First-principles data

InGa₅P₅Sb (P3m1, #156), +1.2% biaxial strain in the (0001) plane | HSE06 | theoretical energy gap 0.42 eV
SrCuO6I (P312), +1.5% uniaxial strain along [1-100], other dimensions held | PBEsol | largest atomic spin magnetic moment 0.908 μB
Mg2ZnN2 (C2/m) | r2SCAN+D3(BJ) (remark: doubtful) | hole conductivity effective mass (directional harmonic mean) 1.377 mₑ
fct iron platinum | HSE12s | theoretical energy gap 0.00 eV
magnesium tantalate (MgTa₂O₆) (Amm2, #38) | HSE06 | theoretical E_g^dir 5.486 eV; vs measured: MgTa2O6 (P42/mnm): band gap = 4.28 eV (absorption edge in optical transmission)
Cs₂CaTeS (Ima2, #46) | HSE12 | theoretical energy gap 3.24 eV
BClBrI (P21/m), at 3 GPa | rVV10 | theoretical energy gap 2.60 eV
PtCuSb₂ (P3̄m1, #164) | WC | V/N 20.2 Å³/atom
lanthanum yttrium oxide (LaYO₃) (Imma, #74) | PBEsol | V/N 15.1 Å³/atom
MgAl2O4 spinel (Fd-3m), -1.2% uniaxial strain along [111] | rigid-ion Morse (force field) | V/N 9.3 Å³/atom; vs measured: unstrained MgAl2O4 (Fd-3m): volume = 9.45 Å³/atom (diffraction)
CuPd5As (P4/mmm) | MS-B86bl | D(E) averaged from about 0.2 eV below to about 0.2 eV above E_F 0.609 states/eV per atom
CaLiYIn (F4̄3m, #216) | PBEsol (remark: without LO-TO splitting) | highest phonon wavenumber at q = 0 (without LO–TO splitting) 271 1/cm